Calculated properties

Q: What does WC give for BiIn in #187 (uniaxially strained by -1% along [0001])?
A: The computed band gap is 0.00 eV.

Q: What does LDA (VWN) give for B2Nb in #194?
A: The density of states within about 0.4 eV of the Fermi level is 0.123 states/eV per atom.

Task: estimate the DFT (r2SCAN) result for FePt2Ni in P4/mmm (+1% uniaxial strain along [100]) (remark: doubtful).
Answer: mean Fermi velocity 4.260 10⁵ m/s

Task: estimate the DFT (PBEsol) result for body-centered cubic Al.
Answer: density of states within about 0.2 eV of the Fermi level 0.423 states/eV per atom and mean Fermi velocity 16.21 10⁵ m/s

Task: estimate the r2SCAN+rVV10 result for NO3Sc4 in #221.
Answer: volume 11.1 Å³/atom

Task: estimate the DFT (r2SCAN) result for Cu2ScZn in #123 (P4/mmm-ordered, unlike-pair fraction 33%).
Answer: density 6.677 g/cm³ and mean distance to the nearest neighbour 2.628 Å

Task: estimate the PBEsol+D3(BJ) result for AgCuSe4SiZn in #82 (remark: doubtful: the gap is so narrow that the bands may be inverted).
Answer: electron effective mass 0.06 m_e

Task: estimate the DFT (r2SCAN) result for MnCo2Ni9 in P4/mmm.
Answer: lattice constant a 3.512 Å, lattice constant c 10.54 Å, density 8.953 g/cm³ and mean distance to the nearest neighbour 2.466 Å

Q: What does DFT (PBEsol) give for BrCl3Fr3Rb in #38?
A: The bulk modulus is 14 GPa.

Task: estimate the HSE06+D3(BJ) result for C14H8Se2 in #14.
Answer: computed band gap 3.13 eV

Q: What does DFT (PBEsol) give for AgGaTe2 in #160?
A: The volume is 30.4 Å³/atom.
In the lab, AgGaTe2 (I-42d) shows a volume of 29.51 Å³/atom (diffraction).

Q: What does rev-vdW-DF2 give for CrPTe3 in #12 ((001) plane strained biaxially by -1%)?
A: The lattice constant a is 6.794 Å, the lattice constant b is 11.61 Å, the lattice constant c is 7.135 Å, the density is 5.798 g/cm³, the mean distance to the nearest neighbour is 2.561 Å and the shortest distance from Cr to its first shell of neighbours is 2.706 Å.

Q: What does DFT (PBEsol) give for CdPb2SSe2 in #107 ((001) plane strained biaxially by -1.6%)?
A: The volume is 24.8 Å³/atom.

Q: What does DFT (r2SCAN) give for FeO6RuTi2 in #8?
A: The density of states within about 0.2 eV of the Fermi level is 0.129 states/eV per atom, the spin polarisation near the Fermi level is -62.45 % and the largest spin moment on one atom is 3.690 μB.

Q: What does DFT (PBEsol) give for Ru8V in #139?
A: The bulk modulus is 324 GPa.

Task: estimate the HSE06+D3(BJ) result for S4Se4VW3 in #44.
Answer: volume 17.7 Å³/atom